BaGa2ZrO6 in #155 by MACE-MPA-0 (machine-learned potential) (remark: without LO-TO splitting) → highest zone-center phonon frequency 692 cm⁻¹
PtSi in #198 by PET-MAD-S 1.6 (machine-learned potential) → lowest optical phonon at the zone centre (negative if imaginary) 48.99 cm⁻¹
CrPdOSe in #6, +1.5% axial strain in the [100] direction by LDA → net magnetic moment 0.00 μB per atom
Pb3Ge5 in #6, at the lattice parameters of Sn3Ge5 by rev-vdW-DF2 → density of states within about 0.4 eV of the Fermi level 0.408 states/eV per atom
WMoO6, two-dimensional crystal by HSEsol (remark: doubtful) → ionization potential 9.19 eV
MoSiC2 in P3m1, P3m1 order with 25% unlike pairs by r2SCAN → density of states within about 0.4 eV of the Fermi level 0.388 states/eV per atom
TaNbN2 in P-6 by PBEsol → volume 11.2 Å³ per atom
In2Te3, two-dimensional crystal by PBE → mean distance to the nearest neighbour 2.958 Å, height between the outermost atoms 7.087 Å, lattice constant a 4.273 Å, mean distance from the In site to its 6 nearest neighbours 3.044 Å
ZrO2 in #141, at the lattice parameters of TiO2 by PBE → lowest optical phonon at the zone centre (negative if imaginary) -197.4 cm⁻¹, mean electronic relative permittivity 4.512, long-wavelength refractive index (mean over directions) 2.124, birefringence (extraordinary less ordinary index) -0.104 [observed: unstrained ZrO2 (baddeleyite, P21/c): size of the birefringence 0.07 (greatest minus least index); unstrained ZrO2 (phase not stated): electronic permittivity 4.8 (refractive index squared), refractive index 2.13]
Y2Sc3N5 in #166 by PET-OMat-S+D3(BJ) (machine-learned potential) → formation energy -2.01 eV per atom
Pb2Pd3Al in #166 by PBE → computed band gap 0.00 eV
wurtzite HgTe in P63mc by MACE-MPA-0 (machine-learned potential) → elastic constant C44 11.32 GPa, Poisson's ratio (Hill average) 0.333, longitudinal speed of sound in a polycrystal 2.678 km/s, transverse speed of sound in a polycrystal 1.340 km/s, elastic Debye temperature 134.2 K [observed: HgTe (F-43m): Poisson's ratio 0.35 (290 K, Hill average from single-crystal stiffnesses), longitudinal speed of sound 2.76 km/s (298 K); HgTe (zincblende, F-43m): Debye temperature 143 K (T → 0 limit, from elastic constants, ultrasonic pulse superposition)]
Hf2VSe6, two-dimensional crystal, in-plane εxx = εyy = -0.5% by WC → net magnetic moment 0.13 μB per atom
SnReSe4 in #164, P = 1 GPa by LDA → net magnetic moment 0.14 μB per atom
TiVO4 in #119, starting structure Pmn2_1 by vdW-DF-C09 (remark: doubtful: it includes the strain energy of another functional's geometry) → formation energy -2.96 eV per atom
PtNiS2 in #160 by PBE+D3(BJ) → volume 15.8 Å³ per atom
CaMg2Sb2 in #164, +2.4% axial strain in the [1-100] direction by PBE → mean transverse strain -0.589 %
Hf2Mo3C5 in #166, (0001) biaxial strain, ε = +1% by PET-MAD-S 1.6 (machine-learned potential) → energy relative to the unstrained cell 3.594 meV/atom, mean in-plane stress, positive in tension 5.236 GPa
InHF2 in #123, (001) biaxial strain, ε = -1.5% by GW (G0W0 from PBE) → computed band gap 3.35 eV
W3Ti in Cmmm by PBEsol → volume 15.7 Å³ per atom
Ti2SC MAX phase by LDA (remark: doubtful: it includes the strain energy of another functional's geometry) → formation energy -1.54 eV per atom
NiTi2O5 in #63 by PBE+U → largest spin moment on one atom 1.790 μB
Al2TeSe in #160 by HSE06 → computed smallest direct gap 1.885 eV
SiGe in #40, -1% axial strain in the [010] direction by MACE-MPA-0 (machine-learned potential) → energy relative to the unstrained cell 0.552 meV/atom, uniaxial stress, positive in tension -0.805 GPa
Tl2AuNiBi2 in #33 by PBE → lattice constant a 6.760 Å, lattice constant b 14.18 Å, lattice constant c 6.621 Å
Mg2Zn2S2SeTe in #1, (001) biaxial strain, ε = -1% by PET-OMat-S (machine-learned potential) → energy relative to the unstrained cell 1.289 meV/atom, mean in-plane stress, positive in tension -0.823 GPa
RbAu3Se2 in P-3m1 by PBE → lattice constant a 6.284 Å, lattice constant c 5.636 Å, density 7.189 g/cm³, mean distance to the nearest neighbour 2.695 Å [observed: a = 6.112 Å (single crystal, single-crystal diffraction)]
CrFe2Al in #225 by PBE → density of states within about 0.2 eV of the Fermi level 0.938 states/eV per atom, mean Fermi velocity 1.270 10⁵ m/s, spin polarisation near the Fermi level 88.00 %, largest spin moment on one atom 0.975 μB
wurtzite CdS in P63mc, -2.4% biaxial strain in the (11-20) plane by LDA → volume 23.3 Å³ per atom [observed: unstrained CdS (P63mc): volume 25.12 Å³/atom (diffraction)]
Li2ZrWO6 in #146 by PBEsol → formation energy -2.63 eV per atom
CrMn2GaN in #123, (001) biaxial strain, ε = -2% by LDA → density of states within about 0.2 eV of the Fermi level 0.947 states/eV per atom, spin polarisation near the Fermi level 10.74 %, largest spin moment on one atom 0.865 μB, energy relative to the unstrained cell 16.26 meV/atom, mean in-plane stress, positive in tension -13.44 GPa
BiSbS3, two-dimensional crystal by TPSS → ionization potential 5.96 eV